Computed values

Calculations on ordered Si0.5Ge0.25Sn0.25 (P-4m2, #115) with LDA yield a lowest optical phonon at the zone centre (negative if imaginary) of 70.85 cm⁻¹.
Calculations on a sheet of TaS2 (+4% biaxial strain in its plane) with PBEsol yield a lowest optical phonon at the zone centre (negative if imaginary) of 201.6 cm⁻¹.
Calculations on W2MoN3 (P-6m2) with PBEsol yield a lowest optical phonon at the zone centre (negative if imaginary) of 84.58 cm⁻¹.
With LDA, we obtain for a sheet of SnTe a lowest optical phonon at the zone centre (negative if imaginary) of 21.19 cm⁻¹.
With PET-OMAD-S (machine-learned potential), we obtain for InBN2 (P3m1, #156) a lowest optical phonon at the zone centre (negative if imaginary) of 189.1 cm⁻¹.
Calculations on PbSi5Ge6 (C2) with PBEsol yield a lowest optical phonon at the zone centre (negative if imaginary) of 55.93 cm⁻¹.
Calculations on 3R-WS2 (R3m) (+1.6% uniaxial strain along [11-20]) with PBE+D3(BJ) yield a lowest optical phonon at the zone centre (negative if imaginary) of 293.1 cm⁻¹, a mean electronic relative permittivity of 11.90 and a long-wavelength refractive index (mean over directions) of 3.449. Experimentally, unstrained WS2 (3R, R3m) has an electronic permittivity of 6.8 (along c, 77 K, derived from reflectance at 0.83 um, liquid-nitrogen temperature). Experimentally, unstrained WS2 (layered, uniaxial, P63/mmc) has a refractive index of 2.44 (at 1550 nm, along c, spectroscopic ellipsometry).
Calculations on Ba2LaTaO6 (R-3, #148) with LDA yield a lowest optical phonon at the zone centre (negative if imaginary) of 35.31 cm⁻¹.
With PBE, we obtain for CdGeNBi (P3m1, #156) a lowest optical phonon at the zone centre (negative if imaginary) of 48.85 cm⁻¹.
Calculations on 2H-AlP (+2% biaxial strain in the (0001) plane, other dimensions held) with GFN1-xTB (tight binding) yield a lowest optical phonon at the zone centre (negative if imaginary) of 97.39 cm⁻¹.
Calculations on NiSb2 (Pnnm, #58) (-1.6% biaxial strain in the (010) plane) with PBEsol yield a lowest optical phonon at the zone centre (negative if imaginary) of 90.08 cm⁻¹.
Calculations on WMoS2Se2 (P-6m2) (-0.75% uniaxial strain along [1-100]) with PBE+D3(BJ) yield a lowest optical phonon at the zone centre (negative if imaginary) of 29.53 cm⁻¹.